Computed values

At the DFT-PBEsol level, Co2 Hf1 Si2 in I4/mmm ((001)-plane biaxial strain: -1.6%) shows a V/N of 12.8 Å3/atom.
At the DFT-PBEsol level, Al1 N1 in P-6m2 shows a V/N of 8.8 Å3/atom. As measured, Al1 N1 (P63mc) has a volume of 10.43 Å³/atom (diffraction).
According to DFT-PBE, Ag1 Al1 S1 Se1 in R3m has a V/N of 24.1 Å3/atom.
According to DFT-PBE, C1 Ta1 in P63mc has a V/N of 14.1 Å3/atom. In the lab, C1 Ta1 (Fm-3m) shows a volume of 11.04 Å³/atom (diffraction).
At the DFT-PBEsol level, Cr1 N1 W1 in P4/nmm (ε_[110] = +2%, uniaxial) shows a V/N of 10.6 Å3/atom.
At the DFT (r2SCAN) level, Cl4 Cs2 Pd1 in P4/mmm shows a V/N of 37.5 Å3/atom. When it is measured, the volume is 36.76 Å³/atom (diffraction).
At the DFT-PBEsol level, Nb1 Si4 Ti1 V2 in Pmm2 shows a V/N of 14.0 Å3/atom.
According to PET-OMat-S (machine-learned potential), Al1 As3 Ga1 In1 in P3m1 has a V/N of 25.6 Å3/atom.
According to optB88-vdW, S1 Se1 Sn1 in P2/m has a V/N of 25.5 Å3/atom.
According to PET-OMAD-S (machine-learned potential), Al2 In1 P3 in P3m1 has a V/N of 22.0 Å3/atom.
At the DFT-PBE level, As1 B4 Sb3 in P-4m2 shows a V/N of 17.3 Å3/atom.
According to DFT-PBEsol, Nb5 P6 in P63/mcm has a V/N of 16.4 Å3/atom.